Calculated properties

When BeAl$_2$Sn$_2$N$_4$ (space group R$\bar{3}$m, rhombohedral) is calculated with r2SCAN+rVV10, the formation energy is -0.7 eV/atom.

When CoNi$_3$ (space group Pmma, orthorhombic) is calculated with DFT-r2SCAN, the crystal density is 9.23 g/cm^3, the ΔE vs. competing phases is 29 meV atom⁻¹, the atomization energy per atom is 4.66 eV/atom and the DOS at E$_F$ is 1.12 per eV per atom.

When LiMnO2 (space group Pmmn) is calculated with DFT-HSE06, the computed smallest direct band-gap energy E$_g$,dir is 3.57 eV, the crystal density is 4.25 g/cm^3 and the ΔE vs. competing phases is -46 meV atom⁻¹. As measured, it has a density of 4.2 g/cm³ (orthorhombic).

We ran DFT-r2SCAN on Ca$_2$YP (space group Pnma, orthorhombic) (without spin polarization) and found that its crystal density is 2.84 g/cm^3, its atomization energy per atom is 3.64 eV/atom and its DOS at E$_F$ is 1.07 per eV per atom.

We ran r2SCAN+rVV10 on LaBiPdS5 (space group P21/c) and found that its crystal density is 5.81 g/cm^3, its ΔE vs. competing phases is 77 meV atom⁻¹ and its atomization energy per atom is 4.33 eV/atom.

When InTiO$_3$ (space group Cmc2$_1$, orthorhombic) is calculated with r2SCAN+U, the average volume per atom is 14 Å³ per atom.

We ran rev-vdW-DF2 on ScSn2SbS6 (space group P1) and found that its crystal density is 4.21 g/cm^3 and its ΔE vs. competing phases is 8 meV atom⁻¹.

When the (112) facet of Zr$_3$V$_2$CrAs$_3$ (space group I4/mmm, tetragonal) is calculated with DFT-PBEsol, the γ$_{surf}$ is 1.7 J m⁻².

We ran r2SCAN+U on CrTaO4 (space group I41md) and found that its crystal density is 7.54 g/cm^3.

When CdBe$_2$O$_3$ (space group Cmc2$_1$, orthorhombic) is calculated with DFT-r2SCAN, the crystal density is 5.47 g/cm^3, the ΔE vs. competing phases is 59 meV atom⁻¹ and the atomization energy per atom is 5.21 eV/atom.

When the (110) facet of ordered Ba$_{0.5}$Sr$_{0.5}$ZrO$_3$ (space group Cmmm, orthorhombic) is calculated with DFT-r2SCAN, the γ$_{surf}$ is 1.3 J m⁻².

When BN (space group Pmc2$_1$, orthorhombic) is calculated with DFT-r2SCAN, the formation energy is -1.3 eV/atom. When BN (phase not stated) is measured, the formation enthalpy is -1.318 eV/atom (298 K).

When FeAuSi$_2$ (space group R$\bar{3}$m, rhombohedral) is calculated with DFT-r2SCAN, the formation energy is 0.1 eV/atom.

We ran r2SCAN+rVV10 on ZnB4Sb3 (space group P-1) and found that its formation energy is 0.0 eV/atom.

When Ga$_3$SbAs$_2$ (space group I222, orthorhombic) is calculated with r2SCAN+rVV10, the net magnetic moment μ is 0.0 Bohr magnetons per atom.

When Cd$_3$BeTe$_4$ (space group Cmc2$_1$, orthorhombic) is calculated with DFT-HSE06, the average volume per atom is 32 Å³ per atom.

We ran DFT-r2SCAN on CrTe$_2$ (space group Pa$\bar{3}$, cubic) and found that its maximum atomic magnetic moment μ$_{max}$ is 3.41 Bohr magnetons, its magnetization is 0.00 T, its magnitude of the spin polarization at the Fermi level is 0.00 % and its E(lowest non-FM order) − E(FM) is -28 meV per magnetic atom. Experiment gives CrTe2 (P-3m1) a saturation moment per atom of 0.5667 μB.

We ran DFT-HSE06 on CaSiN2 (space group I-42d) and found that its computed VBM–CBM gap is 5.4 eV. In the lab, CaSiN2 (orthorhombic, Pbca) shows an optical gap of 4.16 eV (powder, diffuse reflection spectrum).

When VSbP (space group Pmma, orthorhombic) is calculated with r2SCAN+rVV10, the average volume per atom is 19 Å³ per atom.

When Au$_5$VO$_4$ (space group P$\bar{1}$, triclinic) is calculated with r2SCAN+U, the average volume per atom is 17 Å³ per atom.

When Pt$_4$CuSb$_3$ (space group P6/mmm, hexagonal) is calculated with r2SCAN+rVV10, the formation energy is 0.0 eV/atom.

We ran DFT-r2SCAN on NiMnTi2N4 (space group Pmm2) and found that its maximum atomic magnetic moment μ$_{max}$ is 3.00 Bohr magnetons, its magnetization is 0.00 T, its magnitude of the spin polarization at the Fermi level is 0.00 % and its E(lowest non-FM order) − E(FM) is -33 meV per magnetic atom.

We ran DFT-r2SCAN on the (10$\bar{1}$2) facet of Li$_2$NiMo$_3$N$_6$ (space group P6$_3$22, hexagonal) and found that its work function Φ is 4.4 eV.

When Fe$_2$MoO$_6$ (space group Cmc2$_1$, orthorhombic) is calculated with r2SCAN+U, the formation energy is -1.7 eV/atom.